First-principles data

Within PBE+U, ZrNiNaF₇ (Cmcm, no. 63) is found to have a max. atomic spin moment ms of 1.860 Bohr magnetons. MnCs₂Te₂ (Ibam, no. 72) was studied in PBEsol+U, where its max. atomic spin moment ms equals 4.544 Bohr magnetons. rhombohedral BiFeO3 (R3c) (+2% uniaxial strain along [0001], other dimensions held) was studied in PBEsol, where its max. atomic spin moment ms equals 3.637 Bohr magnetons, its energy difference ΔE with respect to the unstrained lattice equals 1.713 meV per atom and its uniaxial stress (tension positive) equals 2.701 GPa. Experiment gives unstrained BiFeO3 (R3c) an ordered moment of 3.8 μB (for Fe, approximate). LaCrO3 (R-3c) was studied in PBEsol, where its max. atomic spin moment ms equals 2.529 Bohr magnetons. Experiment gives LaCrO3 (Pnma) an ordered moment of 2.49 μB (powder, for Cr, neutron diffraction). Within PBE, V₃MnLi₂O₈ (R3m, no. 160) (-1.5% uniaxial strain along [0001]) is found to have a max. atomic spin moment ms of 4.114 Bohr magnetons, an energy difference ΔE with respect to the unstrained lattice of 1.293 meV per atom and a uniaxial stress (tension positive) of -2.390 GPa. Within PBE, FeZnTe2 (P-4m2) is found to have a max. atomic spin moment ms of 2.686 Bohr magnetons. Within PBE+U, Ba3Ru2MnO9 (P63/mmc) is found to have a max. atomic spin moment ms of 4.480 Bohr magnetons. Within PBEsol, MnSO₄ (F4̄3m, no. 216) (at 1.5 GPa) is found to have a max. atomic spin moment ms of 3.888 Bohr magnetons. In the lab, MnSO4 (Cmcm) at ambient pressure shows an ordered moment of 4.8 μB (for Mn, 4.2 K, neutron powder diffraction). Within WC, CoO (R3m, no. 160) (-3% biaxial strain in the (0001) plane) (remark: doubtful: the cells may differ in a second way, such as a distortion that only some of them made, so their differences needn't come from the stated change) is found to have a max. atomic spin moment ms of 1.959 Bohr magnetons. Experiment gives unstrained CoO (NaCl type, Fm-3m) an ordered moment of 3.8 μB (for Co, extrapolated to 0 K). CoNaKF₅ (C2/m, no. 12) was studied in PBE+U, where its max. atomic spin moment ms equals 3.240 Bohr magnetons. NiCrBa₃O₆ (R3̄c, no. 167) was studied in r2SCAN, where its max. atomic spin moment ms equals 2.230 Bohr magnetons. Cr2NiB2 (Cmcm) was studied in PBE, where its max. atomic spin moment ms equals 0.090 Bohr magnetons.